{"formula": "MoCoCu2", "sg": "Amm2", "case": "uniaxially strained by +3% along [100]", "xc": "PBE", "cell volume per atom [Å^3/atom]": 12.8}
{"formula": "AuZn", "sg": "Pm-3m", "case": "on the lattice of AuCd", "xc": "PBE", "nearest-neighbor distance averaged over all atoms [Å]": 2.933, "⟨d_NN⟩ (Zn site, 8-fold coordination) [Å]": 2.933}
{"formula": "Hg-1223 (HgBa2Ca2Cu3O8)", "xc": "PBEsol", "a-axis length [Å]": 3.836, "c [Å]": 15.87, "volumetric mass density [g/cm^3]": 6.213, "nearest-neighbor distance averaged over all atoms [Å]": 2.098, "experiment": "a = 3.86, c = 15.7 Å (Hg-1223)"}
{"formula": "SnSi2", "sg": "Fm-3m", "xc": "revPBE", "remark": "doubtful: it includes the strain energy of another functional's geometry", "energy per atom referenced to the P3m1 structure [meV per atom]": 599.6}
{"formula": "WTeO6", "sg": "P4/mmm", "xc": "PBEsol", "volumetric mass density [g/cm^3]": 6.207, "nearest-neighbor distance averaged over all atoms [Å]": 1.895, "a-axis length [Å]": 5.359, "⟨d_NN⟩ (Te site, 5-fold coordination) [Å]": 1.896}
{"formula": "Ga3PAsSb", "sg": "P3m1", "xc": "PET-OMat-S (machine-learned potential)", "E_f [eV per atom]": -0.24}
{"formula": "Ba3TaTi2O9", "sg": "P4/mmm", "case": "at 6 GPa", "xc": "PBE", "N(E) within ~0.4 eV of E_F [states/eV per atom]": 0.184}
{"formula": "WNi2Al", "sg": "Fm-3m", "case": "at 12 GPa", "xc": "EAM (force field)", "cell volume per atom [Å^3/atom]": 12.8}
{"formula": "ordered GaTe0.5Se0.5", "sg": "P-6m2", "case": "at 4 gigapascals", "xc": "PBE0@PBE", "remark": "doubtful: the step to a band edge, which was taken from another method's bands, may not hold here", "calculated E_g (direct) [eV]": 1.530, "experiment": "GaTe0.5Se0.5 (alloy, monoclinic, C2/m): band gap = 1.8 eV (nanostructure, photoluminescence)"}
{"formula": "Ba2CaTi3O9", "sg": "P-3m1", "xc": "SevenNet-0 (machine-learned potential)", "E_f [eV per atom]": -3.11}
{"formula": "SrCaTi2O6", "sg": "P4/mmm", "xc": "r2SCAN", "remark": "doubtful: it includes the strain energy of another functional's geometry", "E_f [eV per atom]": -3.46}
{"formula": "tin(IV) oxide", "sg": "I-4", "xc": "PBE", "calculated bandgap energy [eV]": 2.19, "experiment": "SnO2 (tetragonal, P42/mnm): band gap = 3.6 eV"}
{"formula": "Fe7PtMnNi5", "sg": "P4mm", "xc": "r2SCAN", "remark": "doubtful: it includes the strain energy of another functional's geometry", "E_f [eV per atom]": -0.03}
{"formula": "manganese metatitanate", "sg": "R3c", "case": "biaxial ε_∥ = -3%, (0001) plane", "xc": "r2SCAN", "remark": "doubtful", "m_e* [m_e]": 2.06}
{"formula": "GeSO3", "sg": "P21/m", "xc": "PBEsol", "lowest zone-centre optic mode frequency (negative when imaginary) [cm⁻¹]": 73.72}
{"formula": "ordered Cd0.5Hg0.5Br2", "case": "sheet", "xc": "PBEsol", "calculated bandgap energy [eV]": 2.12}